First-principles data

PBE gives TiPtSi₂ in Pmn2₁ ((100) plane strained biaxially by -1%) a calculated band gap of 0.00 eV.
r2SCAN+rVV10 gives ordered ScIn₀.₅Ga₀.₅S₃ in Cm ((001) plane strained biaxially by +1%) a calculated band gap of 1.79 eV.
PBEsol predicts that Sc2MnO3S in P-6m2 has a calculated band gap of 0.00 eV.
r2SCAN+rVV10 gives LaTaO₄ in P2/c a calculated band gap of 4.43 eV.
HSE06@PBE predicts that ordered Ca₀.₅Sr₀.₅HfO₃ in P4/mmm (at a pressure of 10 GPa) has a calculated band gap of 5.67 eV.
HSE06 gives GeSnS3Se in P3m1 a calculated band gap of 0.58 eV.
Experimentally, unstrained Si3N4 (P31c) has an optical gap of 5.6 eV (powder, diffuse reflectance edge). PW91 gives α-Si₃N₄ ((101̄0) plane strained biaxially by -1.5%) a calculated band gap of 4.54 eV.
HSE06@PBE gives Al2CS in R3m a calculated band gap of 1.78 eV.
PBEsol gives GaBP₂ in R3m ((0001) plane strained biaxially by -4.5%) a calculated band gap of 0.00 eV.
HSE06@PBE gives a 2D form of LaLuGeI₂ (ε_biax = +1.2% in plane) a calculated band gap of 0.75 eV.
rSCAN gives Hf₂CoNi₃Si₄ in C222 a calculated band gap of 0.00 eV.
PBE predicts that Sr3CrN3 in P63/m (+3% uniaxial strain along [0001], other dimensions held) has a calculated band gap of 0.00 eV.